First-principles data

Calculations on cubic barium yttrium protactinium oxide (Ba₂YPaO₆) in No. 225 with r2SCAN yield a calculated electronic band gap of 3.93 eV.

Calculations on Cu2ZnGeTe2S2 in Fmm2 with HSE06 yield a calculated electronic band gap of 0.44 eV.

Calculations on tetragonal lithium calcium iron nitride (LiCa₂FeN₂) in No. 136 with HSE06 yield a calculated electronic band gap of 1.75 eV.

With r2SCAN, we obtain for orthorhombic lithium praseodymium iridium oxide (LiPr₄IrO₈) in No. 65 (remark: 4f levels left out) a calculated electronic band gap of 0.51 eV.

Calculations on BaZr(AsO4)2 in C2/m with HSE06 yield a calculated electronic band gap of 5.74 eV.

With r²SCANh, we obtain for Ca₃In₂O₁₂Si₃ garnet a calculated electronic band gap of 5.51 eV.

With HSE06, we obtain for rhombohedral AlGeTe₃ in No. 148 a calculated electronic band gap of 1.70 eV.

With HSE06, we obtain for Sn2O3 in R-3 a calculated electronic band gap of 3.27 eV.

Calculations on Mg2CdZn2S5 in Cmc21 with DD-r²SCANH with spin-orbit coupling yield a calculated electronic band gap of 4.24 eV.

With HSE06, we obtain for CaGdO2 in R-3m a calculated electronic band gap of 0.00 eV.

Calculations on Na2CrO4 in Cmcm with HSE06 yield a calculated electronic band gap of 4.27 eV.

Calculations on SiNCl in Pca21 with r2SCAN yield a calculated electronic band gap of 6.14 eV.

With r²SCAN+rVV10, we obtain for rhombohedral sodium indium selenide (NaInSe₂) in No. 166 a calculated electronic band gap of 1.46 eV.

Calculations on Er2Si2O7 in P21/c with HSE06 (remark: 4f levels left out) yield a calculated electronic band gap of 6.73 eV.

With DD-r²SCANH with spin-orbit coupling, we obtain for tetragonal MgO₈Te₃ in No. 84 a calculated electronic band gap of 4.37 eV.

With HSE06, we obtain for triclinic scandium aluminum oxide (Sc₄Al₄O₁₁) in No. 1 a calculated electronic band gap of 2.63 eV.

Calculations on monoclinic gallium aluminum nitride (GaAl₂N₃) in No. 8 with r2SCAN yield a calculated electronic band gap of 3.88 eV. Measurements on GaAl2N3 (alloy, P63mc) find a band gap of 4.87 eV (film, optical transmittance and reflectance).

With HSE06, we obtain for monoclinic F₂GeH₄N₂ in No. 12 a calculated electronic band gap of 5.71 eV.

With r2SCAN, we obtain for tetragonal Mg-Zr-In compound Mg₂ZrIn₄ in No. 139 a calculated electronic band gap of 0.00 eV.

Calculations on orthorhombic LaOSe in No. 64 with HSE06+D3 yield a calculated electronic band gap of 1.40 eV.

With HSE06, we obtain for tetragonal BaCuFTe in No. 129 a calculated electronic band gap of 1.89 eV. Measurements on BaCuFTe (P4/nmm) find a band gap of 2.3 eV (P4/nmm, 298 K, bulk).

With r2SCAN, we obtain for orthorhombic Ba-Cu-Ga compound BaCu₃Ga₂ in No. 63 a calculated electronic band gap of 0.00 eV.

With HSE06, we obtain for trigonal potassium hafnium oxide (K₄Hf₅O₁₂) in No. 164 a calculated electronic band gap of 4.79 eV.

Calculations on tetragonal silver gallium aluminum telluride (Ag₂GaAlTe₄) in No. 82 with HSE06 yield a calculated electronic band gap of 1.64 eV.

With HSE06, we obtain for orthorhombic Ag₂O₃ (silver sesquioxide) in No. 43 a calculated electronic band gap of 1.95 eV.

With r²SCANh, we obtain for orthorhombic AlCdSbTe in No. 29 a calculated electronic band gap of 2.07 eV.

With r2SCAN, we obtain for orthorhombic strontium praseodymium manganese oxide (Sr₃PrMn₂O₈) in No. 38 (remark: 4f levels left out) a calculated electronic band gap of 0.00 eV.

With r2SCAN, we obtain for ZnNb3Se6 in P6322 a calculated electronic band gap of 0.00 eV.

Calculations on AsS2 in C2/m with r²SCAN+rVV10 yield a calculated electronic band gap of 1.19 eV.

Calculations on tetragonal Mg₅STe₄ in No. 119 (start: r²SCAN) with GW (G0W0 from r²SCAN) yield a calculated electronic band gap of 3.96 eV.

Calculations on tetragonal barium copper oxide (BaCu₂O₂) in No. 141 with DD-r²SCANH with spin-orbit coupling yield a calculated electronic band gap of 2.92 eV.

Calculations on ThNbSi3 in P63/mmc with r2SCAN yield a calculated electronic band gap of 0.00 eV.